Compound, Symmetry, Case, Theory, Remark, E_vac − E_VBM [eV], measured
ordered WS1.5Se0.5, "Pmn2_1, No. 31", "2D sheet, 1 layer", r²SCAN+rVV10, doubtful, 5.52, -
SnSi2Ge3, I-4m2, "(100) surface, 8.1 Å film, hydrogen-capped", GGA-PBEsol, -, 4.35, -
InP, -, "(110)-oriented film, about 8 Å thick, with N for the outermost P", DFT-LDA, -, 5.19, -
InAl2As3 (010) surface, "Imm2, No. 44", 18.7 Å film, GGA-PBE, -, 5.11, -
MgTe3, P-421m, "(100) surface, 11.7 Å film", HSE06 hybrid DFT, "doubtful: the cells may differ in a second way, such as a distortion that only some of them made, so their differences needn't come from the stated change", 5.53, -
Na2LiRh3O6 (010) surface, "C2/m, No. 12", 14.1 Å film, r²SCAN0, "doubtful: the step to a band edge, which was taken from another method's bands, may not hold here", 4.65, -
ScCoTe (110) surface, "F-43m, No. 216", 8.6 Å film, GGA-PBE, -, 3.53, -
AgCuS (100) surface, "Cmcm, No. 63", 5.8 Å film, DFT-LDA, -, 5.71, -
MoS2, -, 2D sheet, DFT-LDA, -, 6.17, -
TiPt2S2Se4, -, sheet, GGA-PBE, doubtful, 5.43, -
In2AlP2As, P3m1, "(11-20) surface, 4.2 Å film", GGA-PBE, -, 5.52, -
Cs2AuCuO2 (010) surface, "C2/m, No. 12", 8.7 Å film, r2SCAN meta-GGA, -, 2.46, -
BiSbSeTe2, -, "neutral Te vacancy (site 4 of 4) in a sheet, 20-atom cell", HSE06@PBE, doubtful, 4.86, -
ordered Ga0.4In0.6As (11-20) surface, "R3m, No. 160", 4.2 Å film, DFT-LDA, -, 5.32, -
Sn2PtS4Se2, -, "P_Se in a sheet, 1 in 6", GGA-PBE, -, 6.00, -
Ga3Al2P2As3 (100) surface, "Imm2, No. 44", 8.0 Å film, HSE06@PBE, -, 5.70, -
SnO2 (0001) surface, "P3_221, No. 154", 10.6 Å film, GGA-PBE, -, 7.45, SnO2 (P42/mnm): ionisation energy = 7.9 eV
beta-Ge3N4, P63/m, "(0001) surface, 6.2 Å film", r2SCAN meta-GGA, -, 6.44, -
3R-GaSe, -, "2D sheet, 1 layer", r²SCAN+D4, -, 6.05, GaSe (P-6m2): ionisation energy = 5.4 eV (ultraviolet photoemission in ultrahigh vacuum)
monoclinic ZrO2, P21/c, "(001) surface, 5.2 Å film", GGA-PBEsol, -, 7.13, -
ordered Cd0.5Hg0.5Se (11-20) surface, "P3m1, No. 156", 6.6 Å film, GGA-PBE, -, 5.69, -
Ga2AlP3, I-4m2, "(100) surface, 7.7 Å film", PBE+D3, -, 5.52, -
ordered Si0.5Sn0.5 (11-20) surface, "P3m1, No. 156", "8.5 Å film, hydrogen-capped", GGA-PBE, -, 4.67, -
ordered Mg0.25Zn0.75O (010) surface, "Amm2, No. 38", 11.9 Å film, PBEsol+D3(BJ), -, 5.95, -